Computed values

tetragonal LiMnPt₂Sn₂ in P-4m2; HSE12s; cell volume per atom 20.1 Å3/atom
monoclinic IrSb₂ in P2₁/c; r²SCAN; cell volume per atom 22.4 Å3/atom
rhombohedral Ag₂PbMnCl₆ in R-3; HISS; cell volume per atom 26.5 Å3/atom
trigonal Ti₃Pd₄In₂ in P-3m1; MACE-MPA-0 (machine-learned potential); cell volume per atom 16.8 Å3/atom
monoclinic NbW₂S₃Se₃ in Cm; rVV10; cell volume per atom 20.4 Å3/atom
rhombohedral Ti₆Ni₇ in R-3m; r²SCAN; cell volume per atom 13.0 Å3/atom
orthorhombic Ca₂MgO₃ in Immm; HSE06; cell volume per atom 12.4 Å3/atom
rhombohedral Y₂Pd₆B in R-3m; PET-OMat-S (machine-learned potential) (remark: doubtful); cell volume per atom 16.5 Å3/atom
orthorhombic Nb₁₁W in Immm; r²SCAN; cell volume per atom 17.8 Å3/atom
tetragonal Ag₄Pt₅ in I4/mmm; PBEsol; cell volume per atom 15.6 Å3/atom
antiferrodistortive strontium titanate; r²SCAN; cell volume per atom 12.0 Å3/atom; vs measured: volume = 11.84 Å³/atom (diffraction)
trigonal SrAu₂AgZn₂ in P-3m1; r²SCAN; cell volume per atom 20.7 Å3/atom